Calculated properties

- CsBaCr₃F₁₂ (space group C2/c): r2SCAN+U atomic volume 15.5 Å3/atom [lab value: volume 15.51 Å³/atom (diffraction)]
- La2Pd5Cu5 (space group Pmmm): r²SCAN atomic volume 16.9 Å3/atom
- RbNpWO₆ (space group Imma): r2SCAN+U atomic volume 17.3 Å3/atom
- CsPH₂ (space group Imm2): r2SCAN+rVV10 atomic volume 25.7 Å3/atom
- Ca₂MgGe₂ (space group P4/mbm): r²SCAN atomic volume 24.0 Å3/atom
- Sr₈Sb₅S (space group I4̄): r2SCAN+rVV10 atomic volume 33.9 Å3/atom
- CoZn₄ (space group I4/m): r²SCAN atomic volume 13.0 Å3/atom
- InPO₄ (space group I4₁/amd): r²SCAN atomic volume 11.0 Å3/atom [lab value: InPO4 (Cmcm): volume 11.75 Å³/atom (diffraction)]